Q: What does LDA (VWN) give for cubic perovskite MgTiO$_3$ (remark: doubtful)?
A: The hole mass (harmonic mean over directions) is 1.519 m_e.

Task: estimate the r²SCAN result for orthorhombic CaSrTi$_2$O$_6$ [Pmm2, #25] (+1.5% [100] uniaxial strain).
Answer: energy relative to the unstrained cell 2.092 meV/atom and uniaxial stress, positive in tension 3.780 GPa

Q: What does PBE give for a 2D sheet of WRe$_2$S$_3$Se$_3$ (ε$_{biax}$ = +1% in plane) (remark: doubtful)?
A: The electron affinity is 4.21 eV.

Q: What does PBE+D3(BJ) give for orthorhombic LaSbN$_2$Cl$_2$ [Pmm2, #25]?
A: The formation energy is -0.72 eV per atom.

Task: estimate the optB88-vdW result for SnSi3O8 [P-4m2] (at 6 GPa).
Answer: volume 18.7 Å³ per atom

Q: What does PBE give for tetragonal Hf$_2$NbTiO$_8$ [P$\bar{4}$2m, #111] (+1.6% [001] uniaxial strain)?
A: The magnetic moment is 0.08 μB per atom.

Q: What does r²SCAN give for rutile TiO$_2$?
A: The volume is 10.5 Å³ per atom.
In experiments on it, the volume is 10.39 Å³/atom (300 K, diffraction).

Q: What does PBEsol+D3 give for trigonal ordered InAs$_{0.5}$Sb$_{0.5}$ [P3m1, #156]?
A: The calculated band gap is 0.00 eV.
In experiments on InAs0.5Sb0.5 (alloy, zinc blende, F-43m), the band gap is 0.11 eV (film, 5 K, magneto-infrared transmission).

Task: estimate the rev-vdW-DF2 result for Sc3GaN4 [Pm].
Answer: formation energy -1.60 eV per atom

Task: estimate the PBE result for orthorhombic AgSb$_2$Au [Cmmm, #65] (pressurized to 4.5 GPa).
Answer: density of states within about 0.2 eV of the Fermi level 0.381 states/eV per atom and mean Fermi velocity 12.34 10⁵ m/s

Task: estimate the r²SCAN result for monoclinic TaVMoO$_8$ [Cm, #8].
Answer: formation energy -2.52 eV per atom

Task: estimate the MACE-MPA-0+D3(BJ) (machine-learned potential) result for tetradymite-type Sb$_2$SeTe$_2$ ((0001)-plane biaxial strain: +1%).
Answer: lowest optical phonon at the zone centre (negative if imaginary) 53.66 cm⁻¹

Task: estimate the LDA result for a sheet of GeBiSbTe4 (remark: doubtful).
Answer: electron affinity 4.29 eV

Q: What does GFN1-xTB (tight binding) give for IrNi3Si4 [Pm] (remark: doubtful: it relaxed to a cell whose proportions differ from the given one's by over 8%; without LO-TO splitting)?
A: The highest zone-center phonon is 340 cm⁻¹.

Task: estimate the PBE result for CaFeIn3Ge [Cmcm].
Answer: largest spin moment on one atom 2.050 μB

Q: What does PBEsol give for monoclinic TaNb$_3$As$_2$Bi$_2$ [Cm, #8]?
A: The mean distance from the Bi site to its 6 nearest neighbours is 2.879 Å.

Task: estimate the PET-OMat-S (machine-learned potential) result for cubic ordered Nb$_{0.5}$Ta$_{0.5}$Mo [Fm$\bar{3}$m, #225].
Answer: lowest optical phonon at the zone centre (negative if imaginary) 178.1 cm⁻¹

Q: What does PBE give for tetragonal Cs$_2$PdCl$_4$ [P4/mmm, #123] (lattice fixed to that of Tl$_2$PdCl$_4$)?
A: The calculated band gap is 1.56 eV.

Q: What does PBE give for beta-LiAl [Fd-3m] (+2% biaxial strain in the (111) plane)?
A: The density of states within about 0.2 eV of the Fermi level is 0.183 states/eV per atom, the mean Fermi velocity is 5.693 10⁵ m/s, the energy relative to the unstrained cell is 4.867 meV/atom and the mean in-plane stress, positive in tension is 2.379 GPa.

Task: estimate the Stillinger-Weber (force field) result for trigonal Cd$_2$ZnS$_2$Se [P3m1, #156] ((0001)-plane biaxial strain: +1.5%).
Answer: volume 24.5 Å³ per atom

Q: What does r²SCAN+rVV10 give for trigonal Sc$_2$Ge$_2$Te$_5$ [P$\bar{3}$m1, #164] ((11$\bar{2}$0)-plane biaxial strain: -1%) (remark: doubtful)?
A: The electron effective mass is 0.45 electron masses.

Task: estimate the PBE result for tetragonal BaTiO$_3$.
Answer: lattice constant a 3.996 Å, lattice constant c 4.227 Å, density 5.735 g/cm³, mean distance to the nearest neighbour 2.093 Å, shortest distance from O to its first shell of neighbours 1.815 Å and longest distance from O to its first shell of neighbours 2.009 Å
In the lab, BaTiO3 (P4mm) shows a = 4.01 Å and a density of 6.01 g/cm³ (ceramic, sintered, made by direct writing, near full density).

Task: estimate the PBE result for K4PtNiH4 [P4/mmm, #123] (uniaxial [110] strain of -3%, laterally clamped) (remark: doubtful: the gap is so narrow that the bands may be crossed or inverted).
Answer: calculated band gap 0.04 eV

Task: estimate the PBE result for orthorhombic MoFeB$_2$ [Pmc2$_1$, #26].
Answer: magnetic moment 0.40 μB per atom